BLYP predicts that hexagonal ordered Ta0.5Nb0.5C (P-6m2) (remark: doubtful: it includes the strain energy of another functional's geometry) has an E_f of -0.6 eV per atom.
PBE gives orthorhombic Ni2GaBi (Pmn21) an E_f of -0.1 eV per atom.
RPBE predicts that monoclinic PdPt2Ni3Ge2Si (Pm) has an E_f of -0.4 eV per atom.
PBEsol+D3(BJ) gives orthorhombic ordered Sn0.5Ge0.5O2 (Pmmm) an E_f of -1.6 eV per atom.
PBE predicts that monoclinic PdNiSi2 (P21/m) has an E_f of -0.5 eV per atom.
PBE predicts that trigonal FeCo2 (P-3m1) has an E_f of 0.0 eV per atom.
PBEsol gives VMoGe4 (P21/m) an E_f of -0.2 eV per atom.
PET-OMat-S (machine-learned potential) gives a two-dimensional (2D) nanosheet of rhombohedral Pt3Se4S2 (R3) (1 ML) (remark: doubtful: it includes the strain energy of another functional's geometry) an E_f of -0.4 eV per atom.
r2SCAN predicts that orthorhombic Sc3TaO7 (C2221) (remark: doubtful: it includes the strain energy of another functional's geometry) has an E_f of -3.6 eV per atom.
PET-OMat-S (machine-learned potential) predicts that monoclinic PbSi2Ge3 (Cm) has an E_f of 0.2 eV per atom.
MACE-MPA-0+D3(BJ) (machine-learned potential) gives monoclinic IrCoSi2 (P21) an E_f of -0.7 eV per atom.
PBE predicts that rhombohedral ordered Al0.25Ga0.75Sb0.25As0.75 (R3m) has an E_f of -0.3 eV per atom.
PET-OMAD-S (machine-learned potential) predicts that TiAgAl2 (P4/mmm) has an E_f of -0.3 eV per atom.
PBE+D4 gives triclinic In4B2As5P (P1) (remark: doubtful: it includes the strain energy of another functional's geometry) an E_f of 0.0 eV per atom.
r2SCAN gives rhombohedral ordered Sn0.2Si0.3Ge0.5 (R3m) an E_f of 0.1 eV per atom.
PBE+D4 gives Ga5P3As2 (I-4m2) (remark: doubtful: it includes the strain energy of another functional's geometry) an E_f of -0.4 eV per atom.
PBEsol predicts that a two-dimensional (2D) nanosheet of orthorhombic ordered W0.5Mo0.5S0.5Te1.5 (Pmc21) (1 ML) (remark: doubtful: it includes the strain energy of another functional's geometry) has an E_f of -0.3 eV per atom.
PET-OMat-S (machine-learned potential) gives orthorhombic ordered AlP0.2As0.8 (Imm2) an E_f of -0.5 eV per atom.
MACE-MPA-0 (machine-learned potential) predicts that ScBN2 (Pmc21) has an E_f of -1.1 eV per atom.
PBEsol predicts that monoclinic Ag2SbPS6 (Cm) has an E_f of -0.1 eV per atom.
PBE+D3(BJ) predicts that monoclinic HfVSe4 (P2/m) has an E_f of -1.0 eV per atom.
PBE+D3(BJ) gives orthorhombic ordered Ta0.5Nb0.5WSe4 (Pmm2) an E_f of -0.7 eV per atom.
PBE predicts that Hf3TiO8 (C222) (remark: doubtful: it includes the strain energy of another functional's geometry) has an E_f of -3.4 eV per atom.
PBE+D3 gives triclinic AgSiF6 (P-1) (remark: doubtful: it includes the strain energy of another functional's geometry) an E_f of -2.3 eV per atom.
LDA gives SnHfSiO6 (P2) (remark: doubtful: it includes the strain energy of another functional's geometry) an E_f of -2.6 eV per atom.
SCAN gives Sn8Sb4Br3Cl (R-3m) (remark: doubtful: it includes the strain energy of another functional's geometry) an E_f of -0.3 eV per atom.
PBEsol predicts that monoclinic VNbC2 (C2/m) has an E_f of -0.5 eV per atom.
PBEsol gives Ga2AlPAs2 (C2) an E_f of -0.4 eV per atom.
LDA predicts that monoclinic HfSiO4 (C2) (remark: doubtful: it includes the strain energy of another functional's geometry) has an E_f of -3.2 eV per atom. In experiments on HfSiO4 (I41/amd), the formation enthalpy is -2050 kJ/mol (powder, 298 K, drop solution calorimetry).
LDA predicts that TiNiSi2 (Pmn21) has an E_f of -0.6 eV per atom.
revPBE+D3(BJ) predicts that orthorhombic HInO2 (Pmn21) (remark: doubtful: it includes the strain energy of another functional's geometry) has an E_f of -1.4 eV per atom.
r2SCAN gives BaSrHfZrO6 (P4/nmm) (remark: doubtful: it includes the strain energy of another functional's geometry) an E_f of -3.7 eV per atom.